Calculated properties

crystal & space group & system & functional & remark & result & measured \\
\hline
ZrMoIr6 & P4/mmm & - & DFT-PBEsol & - & electrical resistivity at 300 K 9 μΩ cm & - \\
BaTiO3 & R-3 & on the lattice of BaZrO3 & r²SCAN+D3(BJ)-ATM & - & wavenumber of the lowest-lying optical phonon at the Brillouin zone centre (negative if imaginary) 70.67 cm^-1; ⟨ε∞⟩ 4.268; static refractive index n(0) averaged over directions 2.066; optical anisotropy Δn (ne − no) -0.245 & unstrained BaTiO3 (P4mm): electronic permittivity 5.76 (square of refractive index), size of the birefringence 0.07 (single crystal); unstrained BaTiO3 (perovskite): refractive index 2.4 (single crystal, n0) \\
trigonal Pd3Si2 & P-3m1 & - & PET-OMAD-S (machine-learned potential) & without LO-TO splitting & highest-frequency Γ mode without LO–TO splitting 292 cm^-1 & - \\
monoclinic CdTe5 & P2/m & with the lattice vectors of MnTe5 & DFT-HSE06 & - & mean density of states in a window of roughly ±0.4 eV centred on EF 0.346 states/eV per atom & - \\
rhombohedral Co3IrNb2 & R-3m & with the lattice vectors of Zr2IrCo3 & PET-OMat-S (machine-learned potential) & - & wavenumber of the lowest-lying optical phonon at the Brillouin zone centre (negative if imaginary) -63.65 cm^-1 & - \\
tetragonal ZrHfBa2N4 & I-4 & - & DFT-PBEsol & - & average volume per atom 19 Å3/atom & - \\
tetragonal RhIrScSi2 & I-4m2 & - & DFT-HSE06 & - & wavenumber of the lowest-lying optical phonon at the Brillouin zone centre (negative if imaginary) 128.9 cm^-1 & - \\
tetragonal LiNaTe & P4_2/mmc & - & SCAN+rVV10 & - & formation energy per atom -1.1 eV/atom & - \\
hexagonal ZnCsP & P6_3/mmc & - & DFT-PBEsol & - & Debye characteristic temperature from elastic data 259.5 K & - \\
V4C2AsSe & P-6m2 & - & DFT-r2SCAN & - & average volume per atom 12 Å3/atom & - \\
monoclinic Hg2Cd2S3Te & Pc & - & PET-OMat-S (machine-learned potential) & - & transverse sound velocity vt of the polycrystalline aggregate 1.552 km/s; Debye characteristic temperature from elastic data 169.4 K & - \\
rhombohedral ordered Ga0.25Al0.75N & R3m & - & DFT-HSE06 & - & calculated E_gap 4.2 eV & Ga0.25Al0.75N (alloy, wurtzite, P63mc): band gap 5.25 eV (film, 300 K, deep-UV photoluminescence) \\